Simulation summary

β-SrSi2 (I41/amd), (110) surface, 7.8 Å film | DFT-PBEsol | electron work function 3.4 eV
3R-MoS2 (R3m), sheet, 3 layers | r2SCAN+D3(BJ) (remark: doubtful) | E_vac − E_CBM 4.3 eV [experiment: MoS2 (P63/mmc): electron affinity 4 eV]
K2O (P-3) | SevenNet-0 (machine-learned potential) | ΔEf -1.0 eV/atom [experiment: K2O (cubic, Fm-3m): formation enthalpy -363 kJ/mol, or -1.25 eV/atom]
Ga2S2Se (Imm2), (100) surface, 5.6 Å film | DFT (LDA) (remark: doubtful: it includes the strain energy of another functional's geometry) | surface energy per unit area 0.6 J m⁻²
RbGaF4 (I-4m2), (1 0 0) slab, 7.4 Å film | HSE06@PBE | E_vac − E_CBM 3.1 eV
Ga3Al2N5 (Cm) | HSE06@PBE | calculated electronic band gap 3.9 eV [experiment: Al0.4Ga0.6N (alloy, wurtzite, P63mc): band gap 4.22 eV (film, 295 K, optical transmission)]
GaAl3N4 (C222), neutral Al vacancy (site 2 of 2), under -2.4% of biaxial strain in the (110) plane ({100} on the underlying cubic axes), 32-atom cell, from the pure elements | MACE-MPA-0 (machine-learned potential) (remark: doubtful: the cell, or its vacuum, may be too small for this result) | ΔEf 8.2 eV
ordered Ba0.5Sr0.5Hf0.75Zr0.25O3 (P-1) | DFT (r2SCAN) (remark: doubtful) | directionally averaged hole effective mass (harmonic mean) 2.076 m_0
MgAl3 (Cmmm) | DFT (LDA) (remark: doubtful: the k-mesh, or the interpolation on it, may be too coarse) | D(E) averaged from about 0.4 eV below to about 0.4 eV above EF 0.353 states/eV per atom
ordered Ge1.5Si1.5N4 (Pm) | DFT-PBEsol | volume 11 Å3/atom
TiW2 (C2/m), (0 0 1) slab, 9.0 Å film | DFT-PBE | surface energy per unit area 2.8 J m⁻²
LiBeIrCu (F-43m), substitutional Zn on the Cu site (Zn(Cu)), 1 in 8 | DFT (r2SCAN) | lattice parameter a 5.564 Å | mean dopant-site bond length (CN = 8) 2.449 Å | ΔV_atom/V_atom 0.733 %